Computed values

At the r²SCAN+U shifted to the HSE06 gap level, NaCrS2O8 [C2/m, No. 12] shows a n(589 nm) at 26° from the a axis of 1.68, a refractive index for 589 nm light polarised at an angle of 9° to the b-axis of 1.70 and a RI at 589 nm (25° from the c axis) of 1.70.

At the r²SCAN shifted to the HSE06 gap level, Sc2O2S [Fddd] shows a refractive index for 589 nm light polarised parallel to the a-axis of 2.39, an index of refraction along b at a wavelength of 589 nm of 2.46 and a refractive index n in the crystallographic c direction at λ = 589 nm of 2.53.

At the r²SCAN+rVV10 shifted to the HSE06 gap level, Hg7Ag2P8I6 [C2/m, No. 12] shows a RI at 589 nm (14° from the c axis) of 2.80, a n(589 nm) at 26° from the a axis of 3.52 and an index of refraction along b at a wavelength of 589 nm of 3.70.

According to r²SCAN shifted to the HSE06 gap, CrTiO8S [P1, No. 1] has a RI at 589 nm (31° from the c axis) of 2.09, a n(589 nm) at 31° from the a axis of 2.12 and a refractive index at 589 nm nearly normal to the ac plane of 2.16.

At the r²SCAN+rVV10 shifted to the HSE06 gap level, C9H13ClN2O2 [P-1, No. 2] shows a n(589 nm) at 4° from the a axis of 1.67, a refractive index at 589 nm nearly normal to the ac plane of 2.04 and a RI at 589 nm (14° from the c axis) of 2.08.

According to r²SCAN+rVV10 shifted to the HSE06 gap, MgSb2S4 [C2/m, No. 12] has a n(589 nm) at 45° from the a axis of 2.60, an index of refraction along b at a wavelength of 589 nm of 3.10 and a RI at 589 nm (27° from the c axis) of 3.11.

At the r²SCAN shifted to the HSE06 gap level, Ag2O3 (silver(III) oxide) [Fdd2, No. 43] shows a refractive index for 589 nm light polarised parallel to the a-axis of 4.03, an index of refraction along b at a wavelength of 589 nm of 3.96 and a refractive index n in the crystallographic c direction at λ = 589 nm of 3.67.

At the r²SCAN shifted to the HSE06 gap level, Nb2CuLaO7Br [P4/mmm, No. 123] shows a real part of the refractive index at 589 nm with the electric field perpendicular to c of 2.80 and a refractive index n in the crystallographic c direction at λ = 589 nm of 2.40.

According to r²SCAN+rVV10 shifted to the HSE06 gap, HfTl4S4 [P-1, No. 2] has a RI at 589 nm (3° from the c axis) of 3.42, a n(589 nm) at 21° from the a axis of 3.50 and a refractive index for 589 nm light polarised at an angle of 16° to the b-axis of 3.52.

According to r²SCAN shifted to the HSE06 gap, LaOHSe [P2_1/m, No. 11] has an index of refraction at 589 nm for light polarized perpendicular to the ab-plane of 2.21, an index of refraction along b at a wavelength of 589 nm of 2.24 and a refractive index for 589 nm light polarised parallel to the a-axis of 2.50.

According to r²SCAN shifted to the HSE06 gap, SrSeO3 [P21/c] has a n(589 nm) at 9° from the a axis of 1.73, an index of refraction along b at a wavelength of 589 nm of 1.83 and a refractive index at 589 nm nearly normal to the ab plane of 1.88.

At the r²SCAN+U shifted to the HSE06 gap level, post-spinel manganese(II,III) oxide shows a refractive index for 589 nm light polarised parallel to the a-axis of 2.68, an index of refraction along b at a wavelength of 589 nm of 2.74 and a refractive index n in the crystallographic c direction at λ = 589 nm of 2.52. Experimentally, Mn3O4 (I41/amd) has a refractive index of 2.46 (at 671 nm, in the basal plane, immersion method). Experimentally, Mn3O4 (hausmannite, I41/amd) has a refractive index of 2.15 (at 671 nm, along c, natural, Batesville sample).

At the r²SCAN+rVV10 shifted to the HSE06 gap level, LiNaPo [Pnma, No. 62] shows a refractive index for 589 nm light polarised parallel to the a-axis of 2.82, an index of refraction along b at a wavelength of 589 nm of 2.81 and a refractive index n in the crystallographic c direction at λ = 589 nm of 2.82.

According to r²SCAN shifted to the HSE06 gap, Sc3CsF10 [Pmma, No. 51] has a refractive index for 589 nm light polarised parallel to the a-axis of 1.51, an index of refraction along b at a wavelength of 589 nm of 1.53 and a refractive index n in the crystallographic c direction at λ = 589 nm of 1.51.

At the r²SCAN+rVV10 shifted to the HSE06 gap level, C11H19NO8 [P21] shows a RI at 589 nm (26° from the c axis) of 1.62, an index of refraction along b at a wavelength of 589 nm of 1.66 and a n(589 nm) at 21° from the a axis of 1.66.

At the r²SCAN shifted to the HSE06 gap level, LaSF (lanthanum fluorosulfide) [P6_3/mmc, No. 194] shows a real part of the refractive index at 589 nm with the electric field perpendicular to c of 2.13 and a refractive index n in the crystallographic c direction at λ = 589 nm of 2.22. As measured, LaSF (P4/nmm) has a refractive index of 2.06 (at 589 nm, middle principal value). As measured, LaSF (tetragonal, PbFCl type, P4/nmm) has a refractive index of 2.06 (least principal value, immersion).

At the r²SCAN+rVV10 shifted to the HSE06 gap level, EuN2H6Br2 [C2/m, No. 12] shows a RI at 589 nm (48° from the c axis) of 1.58, a n(589 nm) at 40° from the a axis of 1.66 and an index of refraction along b at a wavelength of 589 nm of 1.69.

At the r²SCAN+rVV10 shifted to the HSE06 gap level, ordered Rb0.5Li1.5NpS3 [C2/m, No. 12] shows a RI at 589 nm (16° from the c axis) of 2.25, a n(589 nm) at 23° from the a axis of 2.51 and an index of refraction along b at a wavelength of 589 nm of 2.75.

According to r²SCAN shifted to the HSE06 gap, NbSrH5 [Pnnm, No. 58] has a refractive index for 589 nm light polarised parallel to the a-axis of 2.23, an index of refraction along b at a wavelength of 589 nm of 2.74 and a refractive index n in the crystallographic c direction at λ = 589 nm of 2.40.

At the r²SCAN+rVV10 shifted to the HSE06 gap level, Mn2TeS6 [C2/m] shows an index of refraction along b at a wavelength of 589 nm of 3.67, a RI at 589 nm (37° from the c axis) of 3.51 and a n(589 nm) at 50° from the a axis of 4.20.

At the r²SCAN+rVV10 shifted to the HSE06 gap level, W3Te4Se2 [P3m1, No. 156] shows a real part of the refractive index at 589 nm with the electric field perpendicular to c of 4.77 and a refractive index n in the crystallographic c direction at λ = 589 nm of 3.57.

At the r²SCAN shifted to the HSE06 gap with spin–orbit coupling level, PbCPH6Br3 [Pm, No. 6] shows a n(589 nm) at 38° from the a axis of 2.37, an index of refraction along b at a wavelength of 589 nm of 2.45 and a RI at 589 nm (32° from the c axis) of 2.51.

At the r²SCAN+U shifted to the HSE06 gap level, Ca3Cr2O8 (calcium chromate(V)) [C2, No. 5] shows a n(589 nm) at 6° from the a axis of 2.22, an index of refraction along b at a wavelength of 589 nm of 2.36 and a refractive index at 589 nm nearly normal to the ab plane of 2.44.

At the r²SCAN shifted to the HSE06 gap level, PbTiO3 (lead titanate) [C2/c, No. 15] shows an index of refraction along b at a wavelength of 589 nm of 2.23, a RI at 589 nm (27° from the c axis) of 2.27 and a n(589 nm) at 25° from the a axis of 2.37. When PbTiO3 (P4mm) is measured, the refractive index is 2.52 (in the basal plane, n_infinity, electronic long-wavelength limit).

At the r²SCAN+rVV10 shifted to the HSE06 gap level, C16H10FNOS [P-1, No. 2] shows a refractive index for 589 nm light polarised at an angle of 39° to the b-axis of 1.60, a RI at 589 nm (37° from the c axis) of 1.94 and a refractive index for 589 nm light polarised at an angle of 51° to the b-axis of 2.31.

At the r²SCAN+rVV10 shifted to the HSE06 gap level, AgS2Cl [C2/m] shows a refractive index at 589 nm nearly normal to the ac plane of 3.94, a n(589 nm) at 9° from the a axis of 3.34 and a refractive index at 589 nm nearly normal to the ab plane of 3.59.

At the r²SCAN+rVV10 shifted to the HSE06 gap level, CsK2AgO [P4/mmm] shows a real part of the refractive index at 589 nm with the electric field perpendicular to c of 2.32 and a refractive index n in the crystallographic c direction at λ = 589 nm of 2.43.

At the r²SCAN+rVV10 shifted to the HSE06 gap level, CuYRbCl5 [C2/c, No. 15] shows a RI at 589 nm (26° from the c axis) of 1.73, a n(589 nm) at 47° from the a axis of 1.78 and an index of refraction along b at a wavelength of 589 nm of 1.79.

At the r²SCAN shifted to the HSE06 gap level, LaTeO4Cl [C2/m] shows an index of refraction along b at a wavelength of 589 nm of 1.77, a RI at 589 nm (5° from the c axis) of 1.87 and a n (λ = 589 nm, E nearly ⊥ bc) of 1.90.

According to r²SCAN+rVV10 shifted to the HSE06 gap, AgDyPbCl6 [P-31c, No. 163] has a real part of the refractive index at 589 nm with the electric field perpendicular to c of 1.96 and a refractive index n in the crystallographic c direction at λ = 589 nm of 1.95.

At the r²SCAN+rVV10 shifted to the HSE06 gap level, CH3LaO7S [P43] shows a real part of the refractive index at 589 nm with the electric field perpendicular to c of 1.68 and a refractive index n in the crystallographic c direction at λ = 589 nm of 1.65.

At the r²SCAN+rVV10 shifted to the HSE06 gap level, La2Cl5 [P21/m] shows a n(589 nm) at 11° from the a axis of 1.65, an index of refraction along b at a wavelength of 589 nm of 1.74 and a RI at 589 nm (13° from the c axis) of 2.03.